Computed values

As2Te3, sheet
functional: revPBE+D3
calculated band gap: 0.60 eV

1T-TiSe2 [P-3m1], at 3 GPa
functional: HSE
calculated band gap: 0.00 eV
experiment: TiSe2 (1T, normal state (1x1x1), P-3m1) at ambient pressure: band gap 0.07 eV (300 K, earlier equilibrium experiments)

SnGe<sub>2</sub> [C2/m], +1% biaxial strain in the (001) plane
functional: PBE+D3
calculated band gap: 0.00 eV

LiInO<sub>2</sub> [R-3m]
functional: HSE06@PBE
calculated band gap: 3.88 eV
experiment: LiInO2 (tetragonal, I41/amd): band gap 4.0 eV (powder, UV-vis diffuse reflectance)

Cd<sub>2</sub>AsCl [P3m1]
functional: HSE
calculated band gap: 0.00 eV

AlVO<sub>4</sub> [P-42<sub>1</sub>m]
functional: GGA-PBE
calculated band gap: 0.84 eV

SnWO<sub>5</sub> [Pm], +3.6% uniaxial strain along [001]
functional: GGA-PBE
calculated band gap: 0.53 eV

ScVMo<sub>2</sub> [P2/m], +3% biaxial strain in the (010) plane, other dimensions held
functional: optB88-vdW
calculated band gap: 0.00 eV

trigonal In₄TeSeS₂ [P3m1, No. 156], ε_biax = +1.5% in the (0001) plane
functional: HSE
calculated band gap: 0.71 eV

thortveitite-type Mn2P2O7 [C2/m]
functional: LDA+U
calculated band gap: 2.99 eV

Lu<sub>2</sub>HgS<sub>4</sub> [Fd-3m]
functional: LAK
calculated band gap: 1.04 eV

HfTi<sub>2</sub>NiSi<sub>4</sub> [Pm], +0.75% biaxial strain in the (100) plane
functional: LDA
calculated band gap: 0.00 eV

Sb2PClI2 [Pmc21]
functional: PBE+D3(BJ)
calculated band gap: 0.48 eV

ZnS [P6<sub>3</sub>mc], -0.8% biaxial strain in the (0001) plane
functional: GGA-PBEsol
calculated band gap: 2.11 eV
experiment: unstrained ZnS (phase not stated): band gap 3.54 eV (bulk)

SrAs2O6 [P-31m], at 4 GPa
functional: LDA
calculated band gap: 3.88 eV

HfSnSi2O8 [I-4m2], -0.5% uniaxial strain along [001]
functional: HSE06@PBE
calculated band gap: 4.79 eV

SbNbTe<sub>4</sub> [P-6m2], at 2 GPa
functional: optB88-vdW
calculated band gap: 0.00 eV

WTa<sub>2</sub> [P-3m1]
functional: r²SCAN
calculated band gap: 0.00 eV

In<sub>2</sub>AsSb [P3m1], +1% biaxial strain in the (0001) plane
functional: GGA-PBE
calculated band gap: 0.00 eV
experiment: InAs0.50Sb0.50 (alloy, zinc blende, F-43m): band gap 0.11 eV (film, 5 K, magneto-infrared transmission)

In2AlBN4 [Pm]
functional: PBE0@PBE
calculated band gap: 2.41 eV

WSnTe<sub>4</sub> [P-6m2]
functional: HSE
calculated band gap: 0.00 eV

CaMgSi [Pnma], -0.75% biaxial strain in the (001) plane
functional: WC
calculated band gap: 0.00 eV
experiment: unstrained CaMgSi (Pnma): band gap 0.26 eV (photoemission)

ZrTaV<sub>2</sub>Si<sub>4</sub> [Pmmm]
functional: GGA-PBE
calculated band gap: 0.00 eV

Li4TiO4 [Cmcm], +1% uniaxial strain along [001], other dimensions held
functional: HSE03
calculated band gap: 6.05 eV

Hf<sub>2</sub>ZrS<sub>6</sub> [P-3m1]
functional: LDA
calculated band gap: 0.45 eV

Mg<sub>6</sub>SnS<sub>4</sub>Te<sub>3</sub> [Immm], +1% biaxial strain in the (001) plane
functional: SCAN
calculated band gap: 0.00 eV

TaWN<sub>2</sub> [Cm], on the lattice of TaNbN2
functional: GGA-PBEsol
calculated band gap: 0.00 eV

Sc2GaAlO6 [R3]
functional: HSE03
calculated band gap: 5.89 eV

WAs [I4<sub>1</sub>md]
functional: revPBE
calculated band gap: 0.00 eV

Cd<sub>2</sub>SeTe [P3m1], -1.5% biaxial strain in the (0001) plane
functional: PBE+D3
calculated band gap: 0.18 eV

TaNbCN [P3m1], -2.4% biaxial strain in the (0001) plane
functional: GGA-PBE
calculated band gap: 0.00 eV

BaPbZr<sub>2</sub>O<sub>6</sub> [I-42m]
functional: HSE06@PBE
calculated band gap: 4.69 eV